{"compound": "Si₆CGe₅", "space_group": "Pm", "method": "r2SCAN+SOC", "DOS within ~0.4 eV of E_F [states/eV per atom]": 0.060}
{"compound": "TaPd14Cu", "space_group": "P4/mmm", "system": "neutral Cu-on-Pd antisite (site 3 of 5), 32-atom cell, from the pure elements", "method": "DFT-HSE06", "remark": "doubtful: it includes the strain energy of another functional's geometry", "defect formation enthalpy ΔH_f [eV]": -0.14}
{"compound": "Pd4AuSn", "space_group": "C2/m", "system": "(110) surface, 7.1 Å film", "method": "DFT-HSE06", "remark": "doubtful: it includes the strain energy of another functional's geometry", "E_surf [J/m2]": 1.39}
{"compound": "PtPdAgB", "space_group": "R3m", "method": "r2SCAN+SOC", "remark": "doubtful: it includes the strain energy of another functional's geometry", "formation enthalpy [eV per atom]": -0.14}
{"compound": "CaLa₄Ag₅", "space_group": "P4/mmm", "system": "(110) surface plane, 10.5 Å thick", "method": "DFT-PBEsol", "vacuum work function [eV]": 2.86}
{"compound": "Ga₄N₃P", "space_group": "Pm", "system": "C at the N position (site 3 of 3), 1-in-12 replacement", "method": "DFT-HSE06", "remark": "doubtful", "M_tot per cell [Bohr magnetons]": 0.000, "maximum local spin moment [Bohr magnetons]": 0.000}
{"compound": "Zr₈Ge₂C₃N₃", "space_group": "P3̄m1", "system": "neutral C antisite on the N site (site 2 of 2), vs. pure elements, 48 atoms/cell", "method": "PET-MAD-S 1.6 (machine-learned potential)", "defect formation enthalpy ΔH_f [eV]": 1.25}
{"compound": "Ti₃Rh", "space_group": "Cmcm", "method": "DFT-r2SCAN", "mean atomic volume [A^3/atom]": 15.6}
{"compound": "delafossite ScCuO2", "space_group": "R-3m", "method": "HISS", "calculated lowest direct bandgap [eV]": 4.372, "lab value": "optical gap = 3.88 eV (3-layer polytype, powder, UV-vis absorption spectra)"}
{"compound": "Cu₄MnSe₄", "space_group": "I4̄2m", "method": "DFT (LDA)", "DOS within ~0.4 eV of E_F [states/eV per atom]": 0.443, "degree of spin polarisation around E_F [%]": 59.92, "maximum local spin moment [Bohr magnetons]": 3.227}
{"compound": "LaLuO₂Bi₂S₄", "space_group": "Imma", "method": "SevenNet-0+D3(BJ) (machine-learned potential)", "G_Hill [GPa]": 24.08, "isotropic Young's modulus in the Voigt–Reuss–Hill (VRH) scheme [GPa]": 65.21, "max. Γ phonon freq. (computed cell) [1/cm]": 570.9, "enthalpy of mixing ΔH_mix from the P4/nmm end members LuOBiS₂ and LaOBiS₂ [meV atom⁻¹]": 6.504, "Poisson's ratio from the Hill-averaged bulk and shear moduli": 0.354}
{"compound": "tetragonal SrTiO3", "space_group": "I4/mcm", "system": "Ir substituting for Sr, 1 in 8", "method": "r2SCAN+D3(BJ)-ATM", "calculated max. energy gap near E_F [eV]": 1.236, "calculated E_LUMO − E_HOMO [eV]": 1.236, "lab value": "undoped SrTiO3 (perovskite, I4/mcm): band gap = 3.26 eV (single crystal, 3 K, optical absorption)"}
{"compound": "NbVAs₂Te₂", "space_group": "C2/c", "method": "DFT-PBEsol", "DOS within ~0.4 eV of E_F [states/eV per atom]": 0.702, "degree of spin polarisation around E_F [%]": 31.57, "maximum local spin moment [Bohr magnetons]": 1.070, "enthalpy of mixing ΔH_mix from the Immm end members NbAsTe and VAsTe [meV atom⁻¹]": 12.09}
{"compound": "Sn₇ZnO₈", "space_group": "Amm2", "system": "Pb at the Sn position (site 2 of 5), 1-in-14 replacement", "method": "r2SCAN+rVV10", "calculated max. energy gap near E_F [eV]": 0.875, "calculated E_LUMO − E_HOMO [eV]": 0.875}
{"compound": "Hf₃Ti₄N₇", "space_group": "I4mm", "method": "OFR2", "remark": "doubtful: it includes the strain energy of another functional's geometry", "formation enthalpy [eV per atom]": -1.96}
{"compound": "NbW₂Mo₈", "space_group": "C2/m", "system": "neutral Nb antisite on the W site, vs. pure elements, 33 atoms/cell", "method": "DFT-r2SCAN", "defect formation enthalpy ΔH_f [eV]": -0.38}
{"compound": "AlP", "space_group": "P42/mnm", "system": "(001) surface, 15.6 Å film", "method": "DFT-r2SCAN", "E_surf [J/m2]": 0.95}
{"compound": "MgCu₂SiSe₃Te", "space_group": "Cm", "system": "(010) surface plane, 12.2 Å thick", "method": "PBEsol+U", "E_vac − E_VBM [eV]": 5.63}
{"compound": "La6AuGa", "space_group": "C2/m", "system": "Ge substituting for Ga, 1 in 4", "method": "r2SCAN+rVV10+SOC", "DOS within ~0.4 eV of E_F [states/eV per atom]": 0.970}
{"compound": "Ru₂CuZn₉", "space_group": "P4/mmm", "system": "neutral Ru antisite on the Zn site (site 4 of 4), calculated in a cell of 48 atoms", "method": "DFT-r2SCAN", "DOS within ~0.4 eV of E_F [states/eV per atom]": 0.435}
{"compound": "Ba₈Te₂SeSI₄", "space_group": "Immm", "method": "DFT-r2SCAN", "mean atomic volume [A^3/atom]": 40.4}
{"compound": "InGa2P2Sb", "space_group": "Imm2", "system": "(100) surface, 8.1 Å film", "method": "HSEsol", "remark": "doubtful: it includes the strain energy of another functional's geometry", "E_surf [J/m2]": 0.61}
{"compound": "CaPb4Te4Se", "space_group": "I4/m", "method": "DFT-HSE06", "calculated bandgap energy [eV]": 1.58}
{"compound": "TaMoO₄", "space_group": "Cmmm", "system": "(100) surface plane, 6.9 Å thick", "method": "DFT-HSE06", "DOS within ~0.2 eV of E_F [states/eV per atom]": 0.380}